Calculated properties

formula  space group  experiment  method  volume per atom [Å^3/atom]
Sc4Pt2CuZn  No. 166  -  DFT-r2SCAN  18
W  Im-3m  volume = 15.85 Å³/atom (298 K, diffraction)  DFT-PBEsol  16
Ca2NiSi3  No. 189  -  DFT-r2SCAN  20
MgZnPb6S8  No. 2  -  DFT-PBEsol  23
Hf4Ti2SiGe3  No. 38  -  DFT-HSE06  18
Sc2IrRu3As4  C222  -  DFT-r2SCAN  17
Sc2Ga3AlN6  C2/m  -  r²SCAN+SOC  10
PdRhNi2AsP  No. 99  -  r²SCAN-L  13
ErCrO3  No. 62  volume = 10.83 Å³/atom (diffraction)  DFT-PBEsol  11
Sn3Si2C  No. 8  -  PET-OMAD-S (machine-learned potential)  21
hcp Au  P63/mmc  volume = 17.77 Å³/atom (diffraction)  OFR2  17
FeHgO  No. 12  -  DFT-PBEsol  16
ordered SrTe0.5S0.5  No. 123  -  PBEsol+D3(BJ)  30
ordered Sr0.8Ca0.2O  No. 87  -  MACE-MPA-0+D3(BJ) (machine-learned potential)  16
Np4SO3  No. 221  -  SevenNet-l3i5 (machine-learned potential)  18
Mg2AgAlS4  I-42m  -  DFT-PBEsol  22
Ta3Mo2Fe  P4/mmm  -  EAM (force field)  16
AgAlSSe  No. 9  -  rMS-RPBEl  23
MgCdSe2  Cm  -  MACE-MPA-0 (machine-learned potential)  29
Ag2Al2STe3  No. 5  -  DFT-r2SCAN  28
SrYAgIn  No. 119  -  DFT-PBEsol  27
Rb4Na2BiAs  C2/m  -  DFT-PBEsol  39
Pt2Ni3Al5  No. 123  -  SevenNet-0 (machine-learned potential)  13
InAl2PSb2  No. 44  -  r²SCAN+D3(BJ)-ATM+SOC  28